monoclinic H3LiO6Se2 in Pc, No. 7
functional: DFT (PBEsol)
formation energy per atom: -1.1 eV per atom
measured: formation enthalpy = -1371.7 kJ/mol (single crystal, 298.15 K, solution calorimetry)

KNb3O8 in Cmcm
functional: BLYP
formation energy per atom: -2.8 eV per atom

cubic Cl3CsSn
functional: HSEsol
computed bandgap: 1.1 eV
measured: band gap = 2.83 eV (cubic perovskite, powder, 300 K, UV-visible diffuse reflectance)

cubic HfInPd2 in Fm-3m, No. 225
functional: RPBE
a-axis lattice constant: 6.655 Å
measured: a = 6.534 Å (polycrystal, powder X-ray diffraction)

hexagonal Co3V in P63/mmc, No. 194
functional: B3LYP
a-axis lattice constant: 5.223 Å
c-axis lattice parameter: 12.888 Å
measured: a = 5.032, c = 12.27 Å (diffraction)

L12 LuPt3 in Pm-3m
functional: MS2
magnetic moment: 0.0 Bohr magnetons per atom

Pd3Si in Pnma
functional: DFT (PBE)
average volume per atom: 15 A^3/atom

trigonal Ba3MgO9Ta2 in P-3m1, No. 164, on the r2SCAN structure
functional: G0W0@r2SCAN
computed smallest direct gap: 5.67 eV

monazite-type CeO4P
functional: optB88-vdW
magnetic moment: 0.2 Bohr magnetons per atom

Cu3CdTi4O12 in Im-3
functional: PBE0
computed bandgap: 4.0 eV

orthorhombic BaNaO9P3 in P212121, No. 19, on the r2SCAN structure
functional: CAM-B3LYP
computed bandgap: 10.7 eV

monoclinic O11Pr2Te4 in C2/c, No. 15
functional: r2SCAN0
a-axis lattice constant: 12.681 Å
lattice parameter b: 5.263 Å
c-axis lattice parameter: 16.393 Å
beta: 105.23 °